We ran PBEsol on a (11-20) slab of rhombohedral FeMgO2 (R-3m) (thickness t = 7.4 Å) and found that its density of states N(E) averaged over approximately EF ± 0.2 eV is 0.360 states/eV per atom, its spin polarization near the Fermi level is -96.34 % and its max. atomic spin moment ms is 3.613 Bohr magnetons.
When Ga4AlAsPSb3 (P1) is calculated with PBE+D3 (remark: doubtful: it includes the strain energy of another functional's geometry), the E_form is -0.24 eV per atom.
We ran PBE on a neutral vacant germanium site in cubic GeO2 (Pa-3) (24 atoms/cell) and found that its mean radial shift ⟨Δr⟩ of the defect's first neighbours (negative if inward) is 0.158 Å and its largest host-atom relaxation distance is 0.170 Å.
When Ga2BAsSb2 (Imm2) is calculated with PBEsol, the mean atomic volume is 22.8 A^3/atom.
We ran PBE+D3(BJ) on the (11-20) surface of NaBiS2 (R-3m) (4.0 Å film) and found that its calculated min. direct gap is 2.563 eV. Measurements on NaBiS2 (alloy, Fm-3m) find a band gap of 1.4 eV (nanostructure, optical absorption).
When orthorhombic Re2Ta3Sc (Imm2) is calculated with RPBE, the density of states N(E) averaged over approximately EF ± 0.4 eV is 0.467 states/eV per atom.
We ran PBE on Mo4Se3Te5 (Pm) (remark: doubtful: it includes the strain energy of another functional's geometry) and found that its E_form is -0.28 eV per atom.
We ran r2SCAN on a (001) slab of rock-salt VC (Fm-3m) (thickness t = 14.4 Å) and found that its work function Φ is 4.26 eV. Measurements on VC (Fm-3m) find a work function of 3.85 eV (298 K).
We ran LDA on a free-standing 2D crystal of MgGe3O4 and found that its calculated VBM–CBM gap is 1.99 eV.
We ran PBE+D3 on a sheet of gamma-In2S3 (P-3m1) (1 layer) and found that its calculated min. direct gap is 1.256 eV. Experimentally, bulk In2S3 (β, I41/amd) has a smallest direct gap of 2.03 eV (300 K, optical).
We ran PBE on a (11-20) slab of hexagonal W2CSi (P-6m2) (thickness t = 8.9 Å) and found that its calculated VBM–CBM gap is 0.00 eV.
We ran PBEsol on Ge substituting for Al (site 2 of 3) in Ga2Al3As3Sb2 (Cm) (1 in 9) (remark: doubtful) and found that its ΔE_sub is 1.34 eV.
We ran SCAN on a neutral vacant oxygen site (next to 2 Al and 1 Sc) in monoclinic Al3ScO6 (Cm) (vs. pure elements, 30 atoms/cell) (remark: doubtful: it includes the strain energy of another functional's geometry) and found that its formation energy is 6.88 eV.
When chalcopyrite InLiSe2 is calculated with PBEsol, the mean atomic volume is 25.9 A^3/atom.
When chernovite-(Y) (YAsO4) is calculated with SevenNet-l3i5 (machine-learned potential), the E_form is -2.36 eV per atom.
When monoclinic Sn4S6TeSe (Cm) is calculated with PBE (remark: doubtful: the gap is so narrow that the bands may be inverted), the electron band mass is 0.37 mₑ.